Computed values

| Formula | Symmetry | System | Method | Remark | Result | observed |
|---|---|---|---|---|---|---|
| FeNi4Ge3 | P4/mmm | - | rev-vdW-DF2 | doubtful: it includes the strain energy of another functional's geometry | energy of formation -0.07 eV/atom | - |
| Ga2AlP3 | I-4m2 | +1% biaxial strain parallel to (001) | PET-OMat-S (machine-learned potential) | - | energy relative to the unstrained cell 1.642 meV/atom; mean in-plane stress, positive in tension 1.246 GPa | - |
| K2SnNbO6 | Fm-3m | - | MACE-MPA-0 (machine-learned potential) | - | shear modulus (Hill average) 71.71 GPa; Young's modulus (Hill average) 179.8 GPa; elastic constant C11 245.5 GPa; elastic constant C12 59.65 GPa; elastic constant C44 60.23 GPa; Poisson's ratio (Hill average) 0.254 | - |
| LuNi2Si2 | I4/mmm | - | SOGGA | - | density of states within about 0.2 eV of the Fermi level 0.606 states/eV per atom | - |
| Y2Au2Sn | Immm | - | HSE06 hybrid DFT | - | energy of formation -0.81 eV/atom | - |
| TiPt2Se4Te2 | P-3m1 | - | GGA-PBEsol | - | density of states within about 0.2 eV of the Fermi level 0.434 states/eV per atom; largest spin moment on one atom 0.000 μB | - |
| TiSi2C3 | P3m1 | at 20 GPa | HSE06 hybrid DFT | - | calculated smallest direct gap 2.011 eV | - |
| B1 TiC | - | under uniaxial strain of +1% in the [110] direction | PET-OMat-S (machine-learned potential) | - | volume 10.3 Å³/atom | unstrained TiC (Fm-3m): volume 10.13 Å³/atom (diffraction) |